Calculated properties

The (001) surface of KCdCl3 (space group Pnma) (ending in Cl over K, from the bulk band edges) was studied in r2SCAN+rVV10, where its IP equals 7.16 eV.
Within r2SCAN meta-GGA, monoclinic Ba2BiTaO6 (001) (terminated by half a layer of Bi over O, from the bulk band edges) is found to have an IP of 3.32 eV.
Within r2SCAN+rVV10, Ba4TiP4 (100) (space group P-43n) (terminated by 2 Ba over 2 P (out of Ba4P2), Ti, Ba4P2, 2 Ba, 2 P, 4 P, 2 Ba, 3 Ti, 2 Ba and 6 P, from the bulk band edges) is found to have an IP of 2.42 eV.
Within r2SCAN meta-GGA, ordered Cd0.2Zn0.8S (10-10) (space group P3m1) (terminated by Cd2Zn3S5 over Zn5S5, from the bulk band edges) is found to have an IP of 5.84 eV.
ordered In0.25Al0.75P (100) (space group P-43m) (terminated by In (out of InAl) over 2 P, from the bulk band edges) was studied in HSE06 hybrid DFT, where its IP equals 5.15 eV.
BeGeAsP (010) (space group Cc) (terminated by GeAs over BeP, from the bulk band edges) was studied in r2SCAN meta-GGA, where its IP equals 5.29 eV.
Within r2SCAN meta-GGA, the (101) surface of CuMg2GaS4 (space group I-42m) (ending in half a plane of Cu over S, from the bulk band edges) is found to have an IP of 5.46 eV.
Within HSE06 hybrid DFT, the (011) surface of SrAl2SiO3N2 (space group P212121) (ending in O over SrO, from the bulk band edges) is found to have an IP of 6.28 eV.
Within r2SCAN+rVV10, Sb2Te3 (01-13) (space group P-3m1) (terminated by Te over Sb, from the bulk band edges) is found to have an IP of 4.62 eV.
Within r2SCAN+rVV10, BiSbTe3 (100) (space group P2_1/m) (terminated by Te over SbTe, from the bulk band edges) is found to have an IP of 5.11 eV.
orthorhombic CaSnO3 (010) (terminated by CaO over O, from the bulk band edges) was studied in r2SCAN meta-GGA, where its IP equals 5.21 eV. Measurements on CaSnO3 (Pnma) find an ionisation energy of 8.305 eV (film, 12 nm, in situ UPS).
AgCu2TaS4 (101) (space group P-42m) (terminated by half a layer of AgCu over S, from the bulk band edges) was studied in r2SCAN meta-GGA, where its IP equals 5.52 eV.
ScSiTe3 (0001) (space group P-31m) (terminated by 3 Te over Si, from the bulk band edges) was studied in r2SCAN+rVV10, where its IP equals 5.65 eV.
Within r2SCAN meta-GGA, the (001) surface of LaCu2O4 (space group I41/a) (ending in half a plane of Cu over 2 O, from the bulk band edges) is found to have an IP of 4.35 eV.
Within r2SCAN+rVV10, Ag2MgGeTe4 (001) (space group I-42m) (terminated by half a layer of Ag over 2 Te, from the bulk band edges) is found to have an IP of 4.87 eV.
Sr3MoO6 (01-12) (space group R-3) (terminated by Sr over 2 O and Sr, from the bulk band edges) was studied in r2SCAN meta-GGA, where its IP equals 4.40 eV.
Within r2SCAN meta-GGA, Mg2PdO4 (010) (space group Cmmm) (terminated by half a layer of PdO2 over O, from the bulk band edges) is found to have an IP of 6.66 eV.
Sr6ZrO8 (210) (space group Fm-3m) (terminated by O over Sr2ZrO2, from the bulk band edges) was studied in HSE06 hybrid DFT, where its IP equals 5.54 eV.
Within r2SCAN meta-GGA, ZnTiN2 (101) (space group I-42d) (terminated by half a layer of N over Zn, from the bulk band edges) is found to have an IP of 6.21 eV.
Within r2SCAN meta-GGA, Tl2AlF5 (110) (space group Cmcm) (terminated by half a layer of Tl over 2 F, from the bulk band edges) is found to have an IP of 6.37 eV.
Within HSE06 hybrid DFT, Ba4Mg(CN2)4F2 (100) (space group P2_1/c) (terminated by N over C, from the bulk band edges) is found to have an IP of 6.40 eV.
Within HSE06 hybrid DFT, CaHfSi2O7 (001) (space group C2) (terminated by half a layer of O over Si, from the bulk band edges) is found to have an IP of 11.45 eV.
C4H14Br4N2Pb (001) (space group P-1) (terminated by 2 H over 2 H and N, from the bulk band edges) was studied in r2SCAN+rVV10, where its IP equals 5.30 eV.
K2BeF4 (001) (space group Pnma) (terminated by K over 2 F, from the bulk band edges) was studied in r2SCAN meta-GGA, where its IP equals 7.28 eV.